Calculated properties

SrLa2O4 (Fd-3m) was studied in r2SCAN, where its rigidity modulus equals 33 GPa and its E equals 88 GPa.
Ca$_2$Hf$_3$O$_8$ (C2/m) was studied in r2SCAN, where its density equals 6.75 g/cm³, its signed distance to the hull of all other phases (positive above) equals 62 meV per atom and its E$_{coh}$ per atom equals 7.16 eV per atom.
Within r2SCAN, ordered Mg$_{0.5}$Zn$_{0.5}$O (P3m1) is found to have a hydrostatic piezoelectric coefficient d$_h$ of 2.3 pC/N, a minimum principal strain per unit electric field along the polar axis of -7.1 pC/N, a largest shear piezoelectric strain constant of 20.2 pC/N and a largest squared coupling factor of the thickness-shear mode of 21.7 %.
Zr$_3$GeSi (Cmmm) was studied in r2SCAN, where its ΔE$_f$ equals -0.91 eV per atom.
LiSnF$_3$ (R3m) was studied in r2SCAN+rVV10, where its rigidity modulus equals 16 GPa and its E equals 41 GPa.
Within r2SCAN, Ba$_2$UAs$_3$ (C2/m) is found to have an average volume per atom of 32.1 A^3/atom.
Within r2SCAN, Sc5Ni2Sb (I4/mcm) is found to have a density of 4.86 g/cm³, a signed distance to the hull of all other phases (positive above) of 15 meV per atom, an E$_{coh}$ per atom of 4.57 eV per atom and a N(E$_F$) of 0.82 per eV per atom.
Within r2SCAN+U, FeSO4 (Pnma) is found to have an average volume per atom of 11.9 A^3/atom. Experimentally, FeSO4 (Pnma) has a volume of 11.81 Å³/atom (293 K, diffraction).
Within r2SCAN, ZrNiIr (Imma) is found to have a spin polarization of the current (negative for minority spin) of 0.00 %, a minimum plasma energy ħω_p over all directions of 3.74 eV, a highest Drude plasma frequency along any direction of 3.98 eV, a ρ × λ of 10.5 10⁻¹⁶ Ω m², a best-axis resistivity scaling figure of merit ρ$_0$ × λ of 9.7 10⁻¹⁶ Ω m² and a ρλ along the worst axis of 11.5 10⁻¹⁶ Ω m².
Within HSE06 with spin-orbit coupling where it matters, at 300 K, defect chalcopyrite CdAl2Se4 (I-4) is found to have a HSE06 hole DOS mass of 2.25 m_e.
Ca4Te3S (R3m) was studied in r2SCAN+rVV10, where its ΔE$_f$ equals -1.70 eV per atom.
Ag$_2$GaAlS$_4$ (I$\bar{4}$) (temperature: 300) was studied in HSE06, where its lattice thermal conductivity (LTC) along the highest-LTC direction, HSE06-BTE, 300 K equals 1.38 W/m·K, its average isotopically pure lattice thermal conductivity at 300 K (BTE, HSE06) equals 1.30 W/m·K, its τ$_{4ph}$⁻¹/τ$_{tot}$⁻¹ for heat-carrying phonons at T = 300 K (HSE06, Boltzmann equation) equals 28.0 %, its phonon MFP at 50% of cumulative κ$_L$ at 300 K from the HSE06 Boltzmann transport equation equals 40.6 nm, its lattice thermal conductivity κ$_a$ at 300 K (Boltzmann transport, HSE06 hybrid functional) equals 1.38 W/m·K and its lattice thermal conductivity along the b axis at 300 K from the Boltzmann transport equation with HSE06 equals 1.38 W/m·K.
Mn$_3$O$_5$(OH) (Cm) was studied in r2SCAN, where its B$_0$ equals 153 GPa.
Within r2SCAN+rVV10, AlN is found to have a density of 3.28 g/cm³, a signed distance to the hull of all other phases (positive above) of -1654 meV per atom and an E$_{coh}$ per atom of 5.95 eV per atom. In experiments on it, the density is 3.26 g/cm³ (wurtzite, 300 K) and the cohesive energy is 5.76 eV per atom (heats of formation).
Within HSE06, Ba3Nb2O8 (R-3) is found to have a calculated minimum vertical gap between the valence and conduction bands of 6.28 eV.
Within AMSET without the carriers' screening of phonons (r2SCAN's bands fitted to HSE06's, with spin-orbit coupling), Na$_3$InO$_3$ (P$\bar{1}$) is found to have a μ$_e$ (AMSET, 900 K) of 6 cm²/Vs, a peak n-type thermoelectric power factor S²σ at 900 K from AMSET of 2.0 μW/(cm K²), an AMSET thermopower at n = 10¹⁹ cm⁻³ and T = 900 K of -323 μV K⁻¹, a ZT at optimal n-type doping (T = 900 K, assumed κ$_L$) of 0.15, an AMSET electron mobility along the second-best axis at 900 K of 6 cm²/Vs and an intrinsic electron–polar-phonon scattering rate at 900 K of 625.2 per ps.
Ca$_3$Bi$_4$ (Fdd2) was studied in r2SCAN, where its density equals 7.04 g/cm³, its signed distance to the hull of all other phases (positive above) equals 19 meV per atom, its E$_{coh}$ per atom equals 2.98 eV per atom and its N(E$_F$) equals 0.28 per eV per atom.
Within r2SCAN, BaMo2O4(PO4)2 (P21/c) is found to have an average volume per atom of 13.5 A^3/atom. Experiment gives it a volume of 13.28 Å³/atom (diffraction).
Sc$_5$SbTe$_4$ (R$\bar{3}$m) was studied in r2SCAN+rVV10, where its lowest zone-centre optical mode frequency equals 64 cm⁻¹ and its ω$_{max}$(Γ) without LO-TO splitting equals 227 cm⁻¹.
Within r2SCAN+rVV10, Mn$_4$H$_7$ (P2$_1$/m) is found to have a largest site-resolved magnetic moment of 3.71 μ_B, a saturation magnetization of 0.00 T and a ferromagnetic stabilization energy relative to the lowest competing magnetic order of -238 meV per magnetic atom.
Within r2SCAN with independent particles and HSE06's gap, where absorption reaches 1 per μm, Y$_3$GaS$_6$ (Cmc2$_1$) is found to have a threshold energy hν for an absorption coefficient of 1 per micron of 3.31 eV.
Mg$_{30}$ZnNiO$_{32}$ (P4/mmm) was studied in r2SCAN+U, where its MFP above which phonons contribute half of κ$_L$ at 300 K from the Boltzmann transport equation with r²SCAN+U equals 346.7 nm and its four-phonon scattering fraction for heat-carrying modes at 300 K from the Boltzmann transport equation with r2SCAN+U equals 4.2 %.
the (001) Zr$_4$Cu$_3$ surface (I4/mmm) was studied in r2SCAN, where its surface energy γ equals 1.81 J m⁻².
Within r2SCAN, SbO$_2$(OH) (P2$_1$/c) is found to have a rigidity modulus of 34 GPa and an E of 86 GPa.